C4H8N2S2 (C2/c): theory against experiment

Volume
- calculated, r²SCAN+rVV10: 9.23 Å³/atom
- calculated, rVV10: 9.355 Å³/atom
- calculated, PET-MAD-S 1.6+D3(BJ) (machine-learned potential): 9.337 Å³/atom
- calculated, HSE06+D3: 9.685 Å³/atom
- calculated, r²SCAN+rVV10+SOC: 9.231 Å³/atom
- calculated, rev-vdW-DF2: 9.446 Å³/atom
- calculated, r²SCAN+D3(BJ): 9.304 Å³/atom
- calculated, r²SCAN+D4: 9.42 Å³/atom
- lab: 9.57 Å³/atom (273 K, diffraction)